Calculated properties

We ran MACE-MPA-0 (machine-learned potential) on trigonal Co₂FeMnNi₈ (P-31m) and found that its formation enthalpy is -0.01 eV atom⁻¹.
We ran HISS on orthorhombic MgPt₂ (Pnma) and found that its atomic volume is 15.2 Å³/atom.
We ran r2SCAN on orthorhombic CdO₃Ti (Pnma) and found that its atomic volume is 11.1 Å³/atom. Experiment gives CdO3Ti (Pna21) a volume of 11.03 Å³/atom (diffraction).
We ran LDA on ZrP2O6F2 (P-3m1) and found that its atomic volume is 13.2 Å³/atom.
We ran r2SCAN on orthorhombic Ge₄Zr₃ (Cmcm) (+2% biaxial strain in the (100) plane) and found that its unit cell dimension a is 3.713 angstrom, its b-axis length is 10.26 angstrom, its cell length c is 14.14 angstrom, its density is 6.956 g/cm3, its average nearest-neighbor distance is 2.745 angstrom and its minimum distance from Ge to its nearest neighbors is 2.701 angstrom.
We ran HSE06 on vacancy-ordered double perovskite Cl₆Cs₂Pt (+1.6% uniaxial strain along [110]) and found that its calculated band gap Eg is 3.45 eV. Experiment gives unstrained Cl6Cs2Pt (Fm-3m) an optical gap of 2.16 eV (powder).
We ran TASK on orthorhombic S (Cmcm) (at 1.5 GPa) and found that its orientationally averaged effective hole mass (harmonic average) is 1.216 mₑ.
We ran v2-sregTM on cubic BaO₃P (Fm-3m) and found that its orientationally averaged effective hole mass (harmonic average) is 0.824 mₑ.
When orthorhombic IrO₃Y₄ (Cmmm) is calculated with AM05, the DOS within ~0.2 eV of EF is 0.592 states/eV per atom.
We ran HSE06+D3(BJ) on monoclinic C₂H₆Zn (P2₁/c) (remark: doubtful) and found that its orientationally averaged effective hole mass (harmonic average) is 2.435 mₑ.
We ran LDA on tetragonal Al₅Ni₄Ti (P4/mmm) (-1% biaxial strain in the (001) plane) and found that its DOS within ~0.2 eV of EF is 0.500 states/eV per atom.
When Ni3AgSn2Sb (Cm) is calculated with r2SCAN, the atomic volume is 17.3 Å³/atom.